1. IrCu3 [Pnma]: r2SCAN magnetic moment per atom 0.0 μ_B/atom
2. Fe8Co(631) surface [I4/mmm]: r2SCAN vacuum work function 4.1 eV
3. Sr2Zn2As3(10-1) surface [C2/m]: r2SCAN γ_surf 0.6 J m⁻²
4. CaCuAl4 [Cmcm]: r²SCAN+rVV10 cell volume per atom 18 Å^3/atom
5. LiInS2 [Pna21]: r²SCAN+rVV10 cell volume per atom 23 Å^3/atom [expt.: volume 22.43 Å³/atom (diffraction)]
6. HfMoN2 [P-6m2]: HSE06 magnetic moment per atom 0.0 μ_B/atom
7. TiRuSbO6 [P312]: r2SCAN theoretical VBM–CBM gap 0.5 eV
8. ZnAuGaS3 [P1]: r²SCAN+rVV10 density 5.78 g/cc, E_hull (compound itself excluded from the hull) 97 meV per atom, cohesive energy Ec 3.56 eV per atom
9. Ag2CO3 [P21/m]: optB86b-vdW density 6.10 g/cc, E_hull (compound itself excluded from the hull) -54 meV per atom [expt.: density 6.077 g/cm³ (monoclinic, 293 K)]
10. Li2Sr2Nb3O10 [I4/mmm]: r²SCAN+rVV10 cell volume per atom 12 Å^3/atom
11. ZnBe3Te4 [I-42m], temperature: 300: r²SCAN+rVV10 κL along c at 300 K (r2SCAN-BTE) 21.30 W m⁻¹ K⁻¹
12. SrCdS2 [Pnma]: G0W0@r²SCAN onset energy of fast electron-initiated impact ionization (G0W0) 7.52 eV, theoretical G0W0 band gap used for the impact ionization rates 3.10 eV, G0W0 electron lifetime at 15 eV above the CBM 0.60 fs
13. Ni2FeSbO6 [R3]: PBEsol with ACBN0's U's site-averaged ACBN0 Hubbard correction U for the p manifold of the anion with the highest electronegativity 5.3 eV
14. Rb3CuO2 [P2_1/c]: HSE06 theoretical VBM–CBM gap 3.0 eV
15. Sc4Pd2In5 [P2/m], (10-1) surface: r2SCAN vacuum work function 4.5 eV
16. Ta4CN(111) surface [C2/m]: learned potential, on a structure that it relaxed and DFT didn't H adsorption energy from a machine-learned potential (geometry optimized with that potential, not DFT) -1.09 eV
17. Y4O4S3 [Cm]: an independent-particle absorption spectrum (r²SCAN, shifted to HSE06's gap) theoretical blueshift of the optical absorption onset from the electronic band gap 0.10 eV, birefringence at a wavelength of 589 nm 0.758, n(589 nm) 2.46
18. Ag3In(PO4)2 [C2/m]: r²SCAN+rVV10 formation energy -1.7 eV per atom
19. garnet-type Sr3Y2Ge3O12: r²SCAN with independent particles and HSE06's gap, where absorption reaches 1 per μm threshold energy hν for an absorption coefficient of 1 per micron 5.27 eV
20. TlGaSe3 [P2_1/c]: strained cells' stresses (r²SCAN+rVV10) longitudinal modulus used as AMSET input 26 GPa
21. Ga4SnSb2Te [I-42m], temperature: 900, bands: hse06, doping: 20: Boltzmann transport at a constant relaxation time (r²SCAN's bands fitted to HSE06's, with spin-orbit coupling) CRTA Seebeck coefficient α at an n-type carrier density of 10²⁰ cm⁻³ and 900 K -189 μV K⁻¹, n-type conductivity mass at 900 K and a doping level of 10²⁰ cm⁻³ 0.17 mₑ, n-type Nv*K* at 900 K and a carrier density of 10²⁰ cm⁻³ 6.9, n-type PF_max (900 K, τ = 10 fs) 74.1 μW/(cm K²), best-axis power factor S²σ at optimal electron doping at 900 K for a relaxation time of 10 fs 76.6 μW/(cm K²), n-type PF_best/PF_worst at 900 K and the optimal doping for the best axis 1.1
22. NaLa4S5 [I4/m]: r²SCAN+U bulk modulus K 71 GPa
23. B2 cesium auride: r2SCAN formation energy -0.4 eV per atom
24. Ti2Pt3 [Cmcm]: r2SCAN theoretical VBM–CBM gap 0.0 eV